Calculated properties

* Ni3AgAu2In6 (R-3): DFT (PBEsol) volume per atom 19.3 Å³/atom
* La2MnCo3Ge4 (#21): r2SCAN meta-GGA volume per atom 18.0 Å³/atom
* zinc-blende GaN: PBEsol+D3(BJ) volume per atom 11.7 Å³/atom [measured: GaN (P63mc): volume 11.52 Å³/atom (diffraction)]
* Zn3S2Se (#36): SevenNet-l3i5 (machine-learned potential) volume per atom 21.4 Å³/atom
* MgLi2SnSe3Te (#8): HSE06 hybrid DFT volume per atom 27.2 Å³/atom
* YPd2Al (P63/mmc), at 9 GPa: HSE06 hybrid DFT volume per atom 17.5 Å³/atom
* AlSeCl7 (#1), at p = 2 GPa: rVV10 volume per atom 24.0 Å³/atom [measured: AlSeCl7 (P1) at ambient pressure: volume 28.02 Å³/atom (diffraction)]
* LuAl (#221), uniaxial [001] strain of +0.8%: SCAN+rVV10 volume per atom 20.7 Å³/atom
* Cd3ZnSe3Te (Pm): HISS volume per atom 28.5 Å³/atom
* Cd2SiS4 (#121): r2SCAN meta-GGA volume per atom 24.8 Å³/atom
* Ga4C3 (#166), +1.6% isotropic strain within the (0001) plane: PET-OMat-S (machine-learned potential) volume per atom 13.0 Å³/atom
* TiRu3 (Pm-3m): r2SCAN meta-GGA volume per atom 14.0 Å³/atom